{"compound": "RbMo3S3", "space_group": "P63/m", "method": "r2SCAN+rVV10", "V/N [Å3/atom]": 21.8}
{"compound": "Ba5C2Mn6P6", "space_group": "No. 8", "method": "r2SCAN", "V/N [Å3/atom]": 23.2}
{"compound": "FrMo3O8", "space_group": "No. 164", "method": "r2SCAN", "V/N [Å3/atom]": 20.2}
{"compound": "CuK3Mn2Te4", "space_group": "No. 8", "method": "r2SCAN", "V/N [Å3/atom]": 33.6}
{"compound": "F7FeSn2", "space_group": "No. 63", "method": "r2SCAN+U+rVV10", "V/N [Å3/atom]": 16.9}
{"compound": "GeAs (germanium monoarsenide)", "space_group": "No. 5", "method": "r2SCAN+rVV10", "V/N [Å3/atom]": 23.1}
{"compound": "Be2O2Sb", "space_group": "No. 14", "method": "r2SCAN+rVV10", "V/N [Å3/atom]": 15.0}
{"compound": "BBeMo3Ti", "space_group": "No. 39", "method": "r2SCAN", "V/N [Å3/atom]": 12.6}
{"compound": "BeMn2O7Si2", "space_group": "No. 113", "method": "r2SCAN+U+rVV10", "V/N [Å3/atom]": 10.4}
{"compound": "AsCd2P3", "space_group": "No. 7", "method": "r2SCAN+rVV10", "V/N [Å3/atom]": 24.1}
{"compound": "MgTiN2", "space_group": "R-3m", "method": "r2SCAN", "V/N [Å3/atom]": 9.8}
{"compound": "FeHPO3", "space_group": "P-1", "method": "r2SCAN+U", "V/N [Å3/atom]": 12.2}
{"compound": "Al2S3", "space_group": "I41/amd", "system": "no spin", "method": "r2SCAN", "V/N [Å3/atom]": 18.6}
{"compound": "Al3C4Ta2", "space_group": "No. 194", "method": "PBE", "V/N [Å3/atom]": 11.3}
{"compound": "Cl6CrTl2V", "space_group": "No. 12", "method": "r2SCAN", "V/N [Å3/atom]": 25.6}
{"compound": "AgF4Lu", "space_group": "No. 140", "method": "r2SCAN", "V/N [Å3/atom]": 13.9}
{"compound": "Ca3Si2B14", "space_group": "I4/mmm", "system": "no spin", "method": "r2SCAN", "V/N [Å3/atom]": 10.7}
{"compound": "Ca2GdNaTe4", "space_group": "No. 139", "method": "r2SCAN+rVV10", "V/N [Å3/atom]": 31.5}
{"compound": "Co2SnV", "space_group": "No. 225", "method": "PBEsol", "V/N [Å3/atom]": 13.1, "experiment": "volume = 13.46 Å³/atom (diffraction)"}
{"compound": "BaNiF4 (barium nickel tetrafluoride)", "space_group": "No. 36", "method": "r2SCAN", "V/N [Å3/atom]": 14.5, "experiment": "volume = 14.59 Å³/atom (296 K, diffraction)"}
{"compound": "RbSb2Se4", "space_group": "No. 2", "method": "r2SCAN+rVV10", "V/N [Å3/atom]": 29.9}
{"compound": "Ba(PF6)2 (barium hexafluorophosphate)", "space_group": "No. 113", "method": "r2SCAN+rVV10", "V/N [Å3/atom]": 14.2}
{"compound": "AlBa2ScSe2Te3", "space_group": "No. 36", "method": "r2SCAN+rVV10", "V/N [Å3/atom]": 31.7}
{"compound": "LiNaS", "space_group": "No. 198", "method": "r2SCANh", "V/N [Å3/atom]": 20.4}